First-principles data

formula & symmetry & case & method & 589 nm refractive index with excitonic contributions included & observed \\
\hline
YAl2ScO6 & P1 & - & HSE06+BSE & 1.992 & - \\
Mg3ZnO4 & Pm-3m & -4.5% uniaxial strain along [111], other dimensions held & G0W0+BSE & 1.794 & - \\
B1 sodium bromide & - & - & HSE06+BSE & 1.926 & refractive index = 1.6412 (B1, at 589 nm) \\
BaCdO2 & P3121 & on the lattice of BaZnO2 & HSE06+BSE & 2.270 & - \\
InGaS2 & Pmn21 & -2.4% uniaxial strain along [010] & HSE06+BSE & 3.173 & - \\
HfSnO4 & C2/c & +1.5% biaxial strain in the (100) plane, other dimensions held & HSE06+BSE & 2.214 & - \\
AlB2N3 & P3m1 & -1% biaxial strain in the (11-20) plane & G0W0+BSE & 2.190 & - \\
chalcopyrite beryllium silicon nitride & - & +2% biaxial strain in the (110) plane & HSE06+BSE & 2.187 & - \\
GaAl3N4 & Amm2 & - & G0W0+BSE & 2.232 & - \\
AlSiCN & P3m1 & at 4 GPa & G0W0+BSE & 2.462 & - \\
CaPbHf2O6 & Imm2 & +3% biaxial strain in the (100) plane & HSE06+BSE & 2.414 & - \\
Sr3SSe2 & Immm & - & HSE06+BSE & 2.446 & - \\
BeS (beryllium sulfide) & P42/mnm & +1.5% biaxial strain in the (001) plane & HSE06+BSE & 2.409 & - \\
tetragonal strontium stannate & I4/mcm & - & HSE06+BSE & 2.040 & - \\
ilmenite-type MgSnO3 & R-3 & - & HSE06+BSE & 2.027 & - \\
SiN2 & Pa-3 & +2.4% biaxial strain in the (001) plane, other dimensions held & HSE06+BSE & 2.385 & - \\
In2Si2O7 & C2/m & - & HSE06+BSE & 1.862 & - \\
AuAlO2 & Pna21 & - & HSE06+BSE & 2.258 & - \\
Al2GeO5 & Cmcm & - & HSE06+BSE & 1.857 & - \\
CaMg2Se3 & Immm & - & HSE06+BSE & 2.750 & - \\
Mg6GeO8 & Fm-3m & - & HSE06+BSE & 1.822 & - \\
CN & Pnnm & +0.8% biaxial strain in the (010) plane & HSE06+BSE & 2.286 & CN (Pbca): refractive index = 1.462 (film, at 670 nm, 100 K, two-laser interferometry) \\
Mg3ZnSe4 & Amm2 & +1% biaxial strain in the (010) plane & HSE06+BSE & 2.474 & - \\
CuPN2 & I-42d & - & HSE06+BSE & 2.442 & - \\
gahnite (zinc aluminate) & - & -2.25% uniaxial strain along [110] & HSE06+BSE & 1.830 & unstrained ZnAl2O4 (gahnite, Fd-3m): refractive index = 1.78 (at 589 nm) \\
CaAl2O4 (monocalcium aluminate) & P6322 & - & HSE06+BSE & 1.780 & CaAl2O4 (P21/c): refractive index = 1.643 (at 589 nm) \\
SbScO3 & R3m & - & HSE06+BSE & 2.273 & - \\
YAlO3 (yttrium orthoaluminate) & Imma & - & HSE06+BSE & 2.066 & YAlO3 (Pnma): refractive index = 1.938 (at 589 nm) \\
CaMgTe2 & R-3m & - & HSE06+BSE & 3.146 & - \\
Al3BN4 & P-43m & at 6 GPa & HSE06+BSE & 2.211 & - \\
GaAlSSe2 & Cc & - & HSE06+BSE & 2.725 & - \\
NaBaOH & P4/nmm & - & HSE06+BSE & 2.130 & - \\